HfZrAu8 [P4/m, No. 83] | r²SCAN | volume 17.9 Å^3/atom
W5Mo [Cmmm] | r²SCAN+SOC | volume 15.9 Å^3/atom
RbScF2Cl2 [P4/mmm, No. 123] | GGA-PBEsol | volume 22.8 Å^3/atom
NaRb2TlCl6 [R-3, No. 148] | SevenNet-0 (machine-learned potential) | volume 31.1 Å^3/atom
BaIrRhO6 [P312, No. 149], uniaxially strained by -0.5% along [0001] | SevenNet-0 (machine-learned potential) | volume 15.5 Å^3/atom
Hf3VC4 [I4/mmm, No. 139] | PET-OMat-S (machine-learned potential) | volume 11.7 Å^3/atom
In3PtSn8 [Pm-3m, No. 221] | r²SCAN | volume 28.5 Å^3/atom
stannite Cu2CdSnSe4, uniaxially strained by +1.5% along [001] | HSEsol | volume 24.0 Å^3/atom; vs measured: unstrained Cu2CdSnSe4 (I-42m): volume 24.26 Å³/atom (diffraction)
Ag8SeF6 [R-3, No. 148] | GGA-PBEsol | volume 15.1 Å^3/atom
CrSn2 [I4/mmm, No. 139] | GGA-PBEsol (remark: doubtful: it relaxed to a cell whose proportions differ from the given one's by over 8%) | volume 18.2 Å^3/atom; vs measured: CrSn2 (Fddd): volume 19.68 Å³/atom (diffraction)
Sr2Zn4AlGaGe2 [Amm2, No. 38] | r²SCAN | volume 20.2 Å^3/atom
Cu2SiS2Te [Imm2, No. 44], at 4 gigapascals | LDA | volume 18.3 Å^3/atom
HgCd3STe3 [P3m1, No. 156] | r²SCAN+rVV10 | volume 32.1 Å^3/atom
RbKAgP [P21/m, No. 11] | PBEsol+D3 | volume 27.8 Å^3/atom
Ti2RhPtZn2 [P-6m2, No. 187] | rev-vdW-DF2 | volume 14.6 Å^3/atom
GeSi7 [P-43m, No. 215], uniaxially strained by +2.4% along [111] | GGA-PBEsol | volume 20.6 Å^3/atom